PBEsol run on orthorhombic Al₂O₅Zr in Cmcm, No. 63, under biaxial strain of +3% in the (001) plane finished: hole effective mass mh* harmonically averaged over directions = 1.090 m₀, E_strained − E_unstrained = 18.27 meV/atom, mean in-plane normal stress in the tension-positive convention = 8.557 GPa
r2SCAN run on orthorhombic O₉Pb₃Ti₂Zr in Pmm2, No. 25, under biaxial strain of -1% in the (001) plane finished: E_strained − E_unstrained = 1.230 meV/atom, mean in-plane normal stress in the tension-positive convention = -1.403 GPa
SCAN run on L12 Pd₃Sc finished: atomic volume = 15.6 Å³ per atom [observed: volume = 15.63 Å³/atom (diffraction)]
PBE run on Na2TaNbO6 in R3, -0.75% biaxial strain in the (0001) plane finished: lowest ω_opt(Γ) (< 0 if imaginary) = 133.0 cm-1